DFT results

1. SeBr3 in Cm, at 1 GPa: HSE06+D3 calculated band gap 2.32 eV
2. BiSc3O6 in R-3: MACE-MPA-0 (machine-learned potential) shear modulus (Hill average) 61.12 GPa, Young's modulus (Hill average) 157.9 GPa, elastic constant C11 261.8 GPa, elastic constant C12 115.3 GPa, elastic constant C13 62.46 GPa, elastic constant C33 174.9 GPa
3. Ti2Mo2C3N in R-3m: DFT (PBEsol) (remark: without LO-TO splitting) top optical phonon 705 cm-1
4. CdHg2ZnTe4 in I-4, under biaxial strain of -0.8% in the (001) plane: Stillinger-Weber (force field) volume 32.1 Å³/atom
5. Zn6SSe2Te3 in Aem2: HSE06 hybrid DFT energy of formation -0.72 eV/atom
6. SnGe3O8 in C2/m, -1% uniaxial strain along [100]: DFT-LDA calculated band gap 1.27 eV
7. MnFeCo2Ni in Fmm2, +1.2% biaxial strain in the (001) plane: r2SCAN meta-GGA density of states within about 0.2 eV of the Fermi level 0.800 states/eV per atom, spin polarisation near the Fermi level -46.31 %, largest spin moment on one atom 2.901 μB
8. Hf2FeIn in P4/mmm: HSE06 hybrid DFT (remark: without LO-TO splitting) top optical phonon 219 cm-1
9. Cs2N3Cl in P4/mbm: r2SCAN meta-GGA volume 26.2 Å³/atom
10. Sr2LaRuO6 in P-1, at the lattice parameters of Ba2LaRuO6: r2SCAN meta-GGA largest spin moment on one atom 2.142 μB
11. carbon dioxide in P42/mnm, at 4 GPa: optB88-vdW volume 11.3 Å³/atom; vs lab value: CO2 (Pa-3) at ambient pressure: volume = 14.82 Å³/atom (150 K, diffraction)
12. Sr3CaAg8 in C2: r2SCAN meta-GGA shortest distance from Ag to its first shell of neighbours 2.766 Å, longest distance from Ag to its first shell of neighbours 3.534 Å